DFT results

CoZnSn (Amm2)
functional: DFT-PBEsol
mean atomic volume: 16 Å3/atom

orthorhombic MgZnSn2Sb4 (P222_1), 2/2 SL
functional: DFT-PBEsol
heat of formation: 0.0 eV atom⁻¹

wurtzite gallium nitride
functional: DFT-r2SCAN
remark: doubtful: two programs disagree under PBEsol
m_h* (harmonic average over directions): 0.430 m_e
measured: hole mass = 0.6 m_e (density-of-states)

HfTiCSi (Pm)
functional: SevenNet-l3i5 (machine-learned potential)
mean atomic volume: 14 Å3/atom

MoPt2 (I4/mmm)
functional: PBEsol+DMFT
largest long-lived d-shell local moment in the paramagnetic state: 0.112 μB
largest instantaneous d-shell moment m_inst: 1.770 μB
QP mass enhancement: 1.072

chalcopyrite ZnSiAs2 (I-42d)
functional: DFT-PBEsol
heat of formation: -0.2 eV atom⁻¹
measured: formation enthalpy = -92.9 kJ/mol

NbPtSi (Pnma)
functional: DFT-PBEsol
mean atomic volume: 15 Å3/atom
measured: volume = 15.00 Å³/atom (diffraction)

tetragonal Ta2MoWN2 (P4mm), 1/1 SL
functional: DFT-PBEsol
N(E) within ~0.4 eV of E_F: 0.272 states/eV per atom